| Formula | Symmetry | Case | Method | Calculated E_gap [eV] | measured |
|---|---|---|---|---|---|
| Ir5Ta4P5 | I-4 | pressurized to 6 GPa | PBE0-1/3 | 2.8 | - |
| HfPd2Ge2 | I4/mmm | - | MS2 | 0.0 | - |
| NiIrMo | P21/m | - | hybrid DFT (HSE06) | 0.0 | - |
| Zr3C4 | Immm | - | DFT (r2SCAN) | 0.0 | - |
| AlCsTe2 | Immm | - | AM05 | 1.7 | - |
| InPS3 | Immm | - | revPBE0 | 3.2 | - |
| B4P3As | I-42m | -3% uniaxial strain along [001] | GFN1-xTB (tight binding) | 1.4 | - |
| AgTi2 | Fmmm | - | DFT (LDA) | 0.0 | - |
| W2Ir3Co3 | Pm | - | MS2 | 0.0 | - |
| GaSe | Pnnm | - | TASK | 1.9 | GaSe (hexagonal): band gap = 2.03 eV (298 K) |
| Co2Ru2NbTi | Imm2 | +2.25% (010) biaxial strain | HSE12s | 0.0 | - |
| ordered Hf0.5Zr0.5I2Cl | C2 | +2% (001) biaxial strain | optB88-vdW | 0.0 | - |
| IrMo3 | P3m1 | - | optB88-vdW | 0.0 | IrMo3 (Pm-3n): band gap = 0 eV (a metal, no gap) |
| ordered Zr0.5Ti0.5O2 | P-421m | [001] axis strained by +2%, remaining dimensions unchanged | evGW0@r2SCAN | 4.2 | unstrained Zr0.5Ti0.5O2 (alloy, Pbcn): band gap = 3.65 eV (diffuse reflectance at room temperature) |
| WGaInO6 | P-31c | -1.5% [0001] uniaxial strain | SCAN+rVV10 | 3.1 | - |
| RuMoTa4C2N4 | Cm | +1.5% (001) biaxial strain | LAK | 0.0 | - |
| ScAgTe2 | I-42d | - | WC | 1.3 | - |
| PbAl2O4 | P21/m | on the lattice of CaAl2O4 | hybrid DFT (HSE06) | 4.1 | - |
| CH3SiNO | Pnma | at 6 GPa | DD-r2SCANH | 8.3 | - |
| YHI2 | P63/mmc | - | DFT (LDA) | 2.6 | - |
| Zr3SrBa2O9 | Pm | fixed Ba2SrTi3O9 cell | SCAN | 4.1 | - |
| Al2ScBN4 | P2/m | - | DFT-PBEsol | 1.5 | - |
| 2H-CuScO2 | P63/mmc | sheared by +3.6% between the [1-100] and [11-20] axes | DD-r2SCANH | 3.9 | unstrained CuScO2 (phase not stated): optical gap = 3.3 eV |
| ordered YSc0.5Ga0.5N2 | C2/m | - | DFT (LDA) | 0.5 | - |
| Ca4H6BrCl | C2/m | +1.5% [010] uniaxial strain | hybrid DFT (HSE06) | 2.6 | - |
| YF3 | P63/mmc | - | hybrid DFT (HSE06) | 9.9 | - |
| LaAcBa2O4I2 | Pm | ordered, space group Amm2, 76% unlike pairs | DFT (r2SCAN) | 3.9 | - |
| C6H2Br2N2O | P212121 | pressurized to 4 GPa | rev-vdW-DF2 | 1.7 | - |
| Pt2B | P63/mmc | - | hybrid DFT (HSE06) | 0.0 | - |
| AgAuPd6 | P4/mmm | - | DFT-PBEsol | 0.0 | - |
| AlFeGe | P4/nmm | - | hybrid DFT (HSE06) | 0.0 | - |
| KMgBiI6 | P312 | at 3 GPa | PBEsol+D3(BJ) | 2.5 | - |